Simulation summary

[HSE06] antiperovskite Ca3SnO [Pm-3m]: mean atomic volume = 22.5 A^3/atom; vs measured: volume 22.59 Å³/atom (diffraction)
[r2SCAN] CrNi2Pd [P4/mmm]: ρ = 9.297 g/cm³, average nearest-neighbor distance = 2.588 Å, a-axis length = 3.679 Å, c lattice constant = 3.640 Å, average nearest-neighbor distance at the 12-coordinate Ni site = 2.592 Å